Simulation summary

When cubic barium metastannate (uniaxially strained by -1.5% along [001]) is calculated with PBE0@PBE, the calculated band-gap energy is 2.8 eV. Measurements on unstrained BaSnO3 (perovskite, Pm-3m) find a band gap of 3.1 eV.
When Ni₅PtSi₃ (Amm2, orthorhombic) is calculated with r²SCAN (remark: doubtful: it relaxed to a cell whose proportions differ from the given one's by over 8%), the calculated band-gap energy is 0.0 eV.
We ran GGA-PBEsol on CdS₄Zn₃ (P3m1, trigonal) and found that its calculated band-gap energy is 1.5 eV. When Cd0.25Zn0.75S (alloy, P63mc) is measured, the band gap is 3.2 eV (film, optical absorption).
We ran WC on AlIn₂P₂Sb (Imm2, orthorhombic) (-1% (001) biaxial strain) and found that its calculated band-gap energy is 0.3 eV.